First-principles data

Within RPBE, Ni2Sb2Sm in #129 is found to have a RPBE ΔE_ads(*H) of -0.607 eV and a *CO adsorption energy ΔE from RPBE of -1.53 eV. BaZn2(AsO4)2 in P21/c was studied in hybrid DFT (HSE06), where its calculated band gap Eg equals 5.20 eV. Within hybrid DFT (HSE06), Al2S6Zn3 in #146 is found to have a calculated band gap Eg of 3.79 eV. CaMnP2O7 in P-1 was studied in r2SCAN+U, where its B0 equals 70 GPa. Co2ErSi2 in #139 was studied in DFT (r2SCAN), where its volume per atom equals 14.2 Å3/atom. Experimentally, it has a volume of 14.56 Å³/atom (295 K, diffraction). S3SrTe in #33 was studied in r2SCAN+rVV10, without spin-orbit coupling, averaged at 300 K, over all directions, where its average effective mass of holes equals 0.51 m_e. Within RPBE, a (0 0 1)-oriented surface of MoNZr in #129 is found to have a RPBE ΔE_ads(*N) of 1.47 eV. A (10-11)-oriented surface of RhRu3 in #194 was studied in DFT (r2SCAN), where its work function φ equals 4.59 eV. A (1 0 0)-oriented surface of Ag2GeHgS2Se2 in #5 was studied in r2SCAN+rVV10 (remark: about 0.3 eV more on a face of like energy), where its semilocal electron affinity χ = E_vac − EC equals 4.75 eV and its semilocal IP equals 5.19 eV. Within DFT (r2SCAN), Co4Fe5Ge in #12 is found to have a site magnetic moment (max.) of 3.04 μB, a magnetization of 2.08 T, an abs(P(EF)) of 4 % and an energetic preference for ferromagnetism over the lowest-lying alternative ordering of 142 meV per magnetic atom. A (0001)-oriented surface of CuPt3Y2 in #194 was studied in DFT (r2SCAN), where its surface energy per unit area equals 1.62 J/m2. Within hybrid DFT (HSE06), Cs2Zn3SnP4 in Ibam is found to have a calculated minimum vertical gap between the valence and conduction bands of 1.05 eV.